Computed values

* RbMn4Se8 (R-3m): r²SCAN+U (remark: the magnetic order is undecided) site magnetic moment (max.) 3.95 Bohr magnetons, magnetization 0.38 T, absolute spin polarisation at the Fermi level 100 %, magnetic energy difference ΔE = E_other − EFM (lowest-energy other order) 0.0 meV per magnetic atom
* Mg2Co2I (P63/mmc): r2SCAN site magnetic moment (max.) 1.56 Bohr magnetons, magnetization 0.00 T, absolute spin polarisation at the Fermi level 0.00 %, magnetic energy difference ΔE = E_other − EFM (lowest-energy other order) -5 meV per magnetic atom
* YMo16O44 (R-3): r2SCAN (remark: the magnetic order is undecided) site magnetic moment (max.) 0.07 Bohr magnetons, magnetization 0.01 T, absolute spin polarisation at the Fermi level 86 %, magnetic energy difference ΔE = E_other − EFM (lowest-energy other order) 4 meV per magnetic atom
* V6O13 (Fmmm): r2SCAN (remark: the magnetic order is undecided) site magnetic moment (max.) 0.77 Bohr magnetons, magnetization 0.00 T, absolute spin polarisation at the Fermi level 0.00 %, magnetic energy difference ΔE = E_other − EFM (lowest-energy other order) -1 meV per magnetic atom
* La2Co3 (Cmce): r2SCAN site magnetic moment (max.) 1.64 Bohr magnetons, magnetization 0.00 T, absolute spin polarisation at the Fermi level 0.00 %, magnetic energy difference ΔE = E_other − EFM (lowest-energy other order) -33 meV per magnetic atom; vs lab value: ordered moment = 0.35 μB (powder, for Co, neutron diffraction)
* Cu3Mo2O9 (P-1): r2SCAN site magnetic moment (max.) 0.65 Bohr magnetons, magnetization 0.00 T, magnetic energy difference ΔE = E_other − EFM (lowest-energy other order) -18 meV per magnetic atom; vs lab value: Cu3Mo2O9 (monoclinic P2_1/m, P21/m): ordered moment = 0.5 μB (for Cu, 1.6 K, neutron powder diffraction)
* BiZn2FeTi2(PO4)6 (R3): r²SCAN+U (remark: the magnetic order is undecided) site magnetic moment (max.) 4.00 Bohr magnetons, magnetization 0.13 T, magnetic energy difference ΔE = E_other − EFM (lowest-energy other order) 0.0 meV per magnetic atom
* HfNiRh2 (P4/mmm): r2SCAN site magnetic moment (max.) 0.64 Bohr magnetons, magnetization 0.20 T, absolute spin polarisation at the Fermi level 1 %, magnetic energy difference ΔE = E_other − EFM (lowest-energy other order) 13 meV per magnetic atom
* Cu8Ti15SbO40 (P1): HSE06 site magnetic moment (max.) 0.77 Bohr magnetons, magnetization 0.09 T, magnetic energy difference ΔE = E_other − EFM (lowest-energy other order) -2 meV per magnetic atom
* Ca2BiCrO6 (P21/c): r²SCAN+rVV10 site magnetic moment (max.) 2.34 Bohr magnetons, magnetization 0.00 T, magnetic energy difference ΔE = E_other − EFM (lowest-energy other order) -7 meV per magnetic atom
* CaFe5As3 (P21/m): r2SCAN site magnetic moment (max.) 3.15 Bohr magnetons, magnetization 0.31 T, absolute spin polarisation at the Fermi level 14 %, magnetic energy difference ΔE = E_other − EFM (lowest-energy other order) -57 meV per magnetic atom
* Ba2CuWO6 (I4/mmm): r2SCAN site magnetic moment (max.) 0.68 Bohr magnetons, magnetization 0.00 T, magnetic energy difference ΔE = E_other − EFM (lowest-energy other order) -33 meV per magnetic atom
* MnRhBi3 (Cmmm): r²SCAN+rVV10 site magnetic moment (max.) 4.21 Bohr magnetons, magnetization 0.00 T, absolute spin polarisation at the Fermi level 0.00 %, magnetic energy difference ΔE = E_other − EFM (lowest-energy other order) -25 meV per magnetic atom
* Ca7NiSc16Se32 (C2/m): r2SCAN site magnetic moment (max.) 1.49 Bohr magnetons, magnetization 0.00 T, magnetic energy difference ΔE = E_other − EFM (lowest-energy other order) -9 meV per magnetic atom
* alpha-MnMoO4-type CrVO4: HSE06 site magnetic moment (max.) 2.38 Bohr magnetons, magnetization 0.00 T, magnetic energy difference ΔE = E_other − EFM (lowest-energy other order) -3 meV per magnetic atom; vs lab value: CrVO4 (Cmcm): ordered moment = 2.1 μB (powder, for Cr, 4.2 K, low-resolution neutron diffraction)
* CuIn7Ga8Al16O48 (C2): r2SCAN (remark: the magnetic order is undecided) site magnetic moment (max.) 0.96 Bohr magnetons, magnetization 0.03 T, magnetic energy difference ΔE = E_other − EFM (lowest-energy other order) 0.0 meV per magnetic atom
* double perovskite Sr2CoReO6: r2SCAN site magnetic moment (max.) 2.54 Bohr magnetons, magnetization 0.00 T, absolute spin polarisation at the Fermi level 0.00 %, magnetic energy difference ΔE = E_other − EFM (lowest-energy other order) -5 meV per magnetic atom
* Ru2IrO6 (P321): r2SCAN site magnetic moment (max.) 0.92 Bohr magnetons, magnetization 0.10 T, absolute spin polarisation at the Fermi level 14 %
* BaRhHf7O16 (R3): r²SCAN0 site magnetic moment (max.) 2.28 Bohr magnetons, magnetization 0.11 T
* ScCo2Ga (Fm-3m): r2SCAN site magnetic moment (max.) 1.01 Bohr magnetons, magnetization 0.00 T, absolute spin polarisation at the Fermi level 0.00 %, magnetic energy difference ΔE = E_other − EFM (lowest-energy other order) -23 meV per magnetic atom; vs lab value: saturation moment per atom = 0.125 μB (at 4.2 or 5 K)
* NdMnO3 (Pnma): HSE06 (remark: 4f moments left out) site magnetic moment (max.) 3.28 Bohr magnetons, magnetization 0.00 T, magnetic energy difference ΔE = E_other − EFM (lowest-energy other order) -7 meV per magnetic atom; vs lab value: ordered moment = 3.22 μB (for Mn, 1.5 K, neutron powder diffraction)
* Mn13Fe2 (C2/m): r2SCAN (remark: the magnetic order is undecided) site magnetic moment (max.) 3.67 Bohr magnetons, magnetization 0.00 T, absolute spin polarisation at the Fermi level 0.00 %, magnetic energy difference ΔE = E_other − EFM (lowest-energy other order) -217 meV per magnetic atom
* AgIn24As7Se48 (P1): r²SCAN+rVV10 site magnetic moment (max.) 0.28 Bohr magnetons, magnetization 0.00 T, magnetic energy difference ΔE = E_other − EFM (lowest-energy other order) -5 meV per magnetic atom
* GdIBr2 (C2/m): r²SCAN+rVV10 site magnetic moment (max.) 6.97 Bohr magnetons, magnetization 0.00 T, magnetic energy difference ΔE = E_other − EFM (lowest-energy other order) -2 meV per magnetic atom